crystal; space group; system; experiment; method; remark; result
Pb2GeCl6; C2/m, No. 12; using the Pb2GeBr6 cell parameters; -; r2SCAN+rVV10; -; me* 0.74 m_0
Nb2Au4Cd3; P-3m1; on the lattice of Zr2Au4Cd3; -; LDA; -; density of states N(E) averaged over approximately EF ± 0.2 eV 0.628 states/eV per atom
WMg6; Fm-3m; -; -; OFR2; -; V/N 21 Å3/atom
LaMnO3; Pm-3m; -; LaMnO3 (orthorhombic perovskite, Pnma): optical gap = 1.1 eV; PBEsol; -; calculated Eg 0.0 eV
lanthanum yttrium lutetium oxide (La3Y2LuO9); P3m1, No. 156; -0.75% (10-10) biaxial strain; -; r²SCAN; doubtful; hole conductivity effective mass (directional harmonic mean) 4.390 m_0
aluminum silicide (Al6Si5); R-3c, No. 167; at 15 GPa; -; PET-OMAD-S (machine-learned potential); -; V/N 16 Å3/atom
Lu3SiN; Cmcm, No. 63; -; -; PBEsol; -; V/N 18 Å3/atom
lead cadmium sulfide (PbCd3S4); Pm, No. 6; -; -; PBEsol; -; enthalpy of formation -0.5 eV/atom
In2Pd6B; Fm-3m; -; -; r²SCAN; -; enthalpy of formation -0.5 eV/atom
rock-salt GaN; Fm-3m, No. 225; -; GaN (2H, P63mc): band gap = 3.39 eV (direct); HSE06; -; calculated Eg 1.9 eV
Ru2PdNi3GeSi2; Ama2, No. 40; at 1.5 GPa; -; PBEsol; -; V/N 12 Å3/atom
zinc sulfide (ZnS); P3m1, No. 156; at 4 GPa; ZnS (16-layer polytype, P63mc) at ambient pressure: volume = 19.78 Å³/atom (diffraction); HSE06; -; V/N 19 Å3/atom